Computed values

In experiments on unstrained WS2 (3R, R3m), the smallest direct gap is 2.06 eV (77 K, A exciton transition energy, exciton binding not added). According to DD-PBE0, 3R-WS$_{2}$ in R3m, No. 160 ([1$\bar{1}$00]–[11$\bar{2}$0] shear strain: +4.5%) has a theoretical smallest direct gap of 2.262 eV. At the PBEsol level, MgCd$_{2}$S$_{2}$Se in Imm2, No. 44 (at a pressure of 1 GPa) shows a theoretical smallest direct gap of 1.407 eV. According to HISS, Hf$_{3}$S$_{3}$Se$_{2}$Te in P3m1, No. 156 (+2.25% biaxial (0001) strain at constant perpendicular cell length) has a theoretical smallest direct gap of 1.033 eV. When Cs2NaInCl6 (Fm-3m) is measured, the optical gap is 4.9 eV (powder, UV-vis absorption). At the B1WC level, double perovskite Cs$_{2}$NaInCl$_{6}$ shows a theoretical smallest direct gap of 4.545 eV.